DFT results

InN (indium(III) nitride) | PET-OMAD-S (machine-learned potential) | K0: 129 GPa; vs experiment: bulk modulus = 125.5 GPa (wurtzite, fitted with unusually high pressure derivative 12.7, angle-dispersive X-ray diffraction)
ordered GaP₀.₈Sb₀.₂ [I4̄, #82] | GFN1-xTB (tight binding) | K0: 67 GPa
PbCdSSe [R3m, #160] | SevenNet-l3i5 (machine-learned potential) | K0: 47 GPa
HgZnSe2 [P3m1] | MACE-MPA-0 (machine-learned potential) | K0: 46 GPa
PtAgCu2 [P2] | MACE-MPA-0 (machine-learned potential) | K0: 143 GPa
HgBe₃S₃Se [P3m1, #156] | GGA-PBEsol | K0: 78 GPa
antifluorite dimagnesium germanide [Fm3̄m, #225] | r²SCAN | K0: 56 GPa; vs experiment: bulk modulus = 54.6 GPa (Voigt average from measured stiffnesses)
zinc-blende InAs [F-43m] | GFN1-xTB (tight binding) | K0: 52 GPa; vs experiment: bulk modulus = 60 GPa (zincblende)
CsGeCl₃ (caesium germanium chloride) [R3m, #160] | GGA-PBEsol | K0: 13 GPa
cubic GeTe [Fm-3m] | MACE-MPA-0 (machine-learned potential) | K0: 49 GPa; vs experiment: GeTe (R3m): bulk modulus = 35 GPa (synchrotron powder XRD in a diamond anvil cell)
ZnFe₂Se₄ [Fd3̄m, #227] | PET-OMat-S (machine-learned potential) (remark: not the ground state) | K0: 66 GPa
HfNb₃Si₄ [Pmm2, #25] | PET-OMAD-S (machine-learned potential) | K0: 156 GPa
Li4Mn4PAs3 [P4mm] | PET-OMat-S (machine-learned potential) | K0: 65 GPa
ordered Hf₃Ta₀.₅Nb₀.₅C₄ [C2/m, #12] | SevenNet-0 (machine-learned potential) | K0: 265 GPa
ordered Ge₀.₂₅Si₀.₇₅O₂ [P2/m, #10] | PET-MAD-S 1.6+D3(BJ) (machine-learned potential) | K0: 284 GPa
Ba₃SnTi₂O₉ [Cmm2, #35] | SevenNet-0+D3(BJ) (machine-learned potential) | K0: 130 GPa